Calculated properties

Formula & Space group & Case & Theory & Remark & Result & experimental value \\
\hline
hexagonal VNb$_5$N$_6$ & P$\bar{6}$m2 & - & r²SCAN & - & density of states within about 0.4 eV of the Fermi energy 0.239 states/eV per atom & - \\
marcasite-type FeSe2 & Pnnm & +2.4% uniaxial strain along [010], other dimensions held & GGA-PBEsol & doubtful & energy relative to the unstrained structure 8.694 meV atom⁻¹; σ$_{uniaxial}$ (tensile > 0) 7.225 GPa & - \\
tetragonal Ag$_2$InVO$_5$ & P4mm & - & r²SCAN & - & D$_{calc}$ 6.393 g/cc; mean nearest-neighbor separation 2.049 Å; lattice parameter a 3.879 Å; c 7.968 Å; average distance from the V site to its first coordination shell 1.669 Å & - \\
TaCoCu & Cmcm & +4.5% shear strain between [001] and [010] & GGA-PBEsol & - & magnetic moment 0.18 μB/atom & - \\
cubic Sb (antimony) & Pm$\bar{3}$m & at 1.5 GPa & GGA-PBEsol & - & lattice parameter a 3.039 Å; D$_{calc}$ 7.201 g/cc; mean nearest-neighbor separation 3.039 Å; smallest first-neighbour distance of antimony 3.039 Å; first-shell Sb bond distance (max.) 3.039 Å; dilatation ΔV/V -2.334 % & Sb (Pm-3m) at ambient pressure: a = 3.16 Å (diffraction); Sb (α, R-3m) at ambient pressure: density = 6697 kg/m³ (298 K) \\
cubic nickel(II) oxide & - & at 10 GPa & rigid-ion Morse (force field) & - & cell volume per atom 8.8 Å³ per atom & NiO (Fm-3m) at ambient pressure: volume = 9.08 Å³/atom (diffraction) \\
SnSe (tin monoselenide) & - & 2D form & PET-OMat-S (machine-learned potential) & - & lowest zone-center optical phonon frequency (negative if imaginary) 45.30 cm⁻¹ & - \\
tetragonal ordered PbZr$_{0.5}$Hf$_{0.5}$O$_3$ & P4mm & - & HSE & - & calculated minimum vertical band gap 3.714 eV & - \\
trigonal Bi$_3$Te$_2$Se & P3m1 & - & PET-OMat-S+D3(BJ) (machine-learned potential) & - & elastic stiffness c44 24.77 GPa & - \\
TaSnSe$_2$S$_2$ & - & 2D form & LDA & - & density of states within about 0.2 eV of the Fermi energy 0.494 states/eV per atom & - \\
CsCl-type cobalt aluminide & - & - & MACE-MPA-0 (machine-learned potential) & without LO-TO splitting & highest optical phonon frequency at Γ 289 cm⁻¹ & - \\
orthorhombic Ca$_2$GeO$_4$ (calcium orthogermanate) & Pbam & - & GGA-PBE & - & cell volume per atom 12.2 Å³ per atom & Ca2GeO4 (Pnma): volume = 14.46 Å³/atom (295 K, diffraction) \\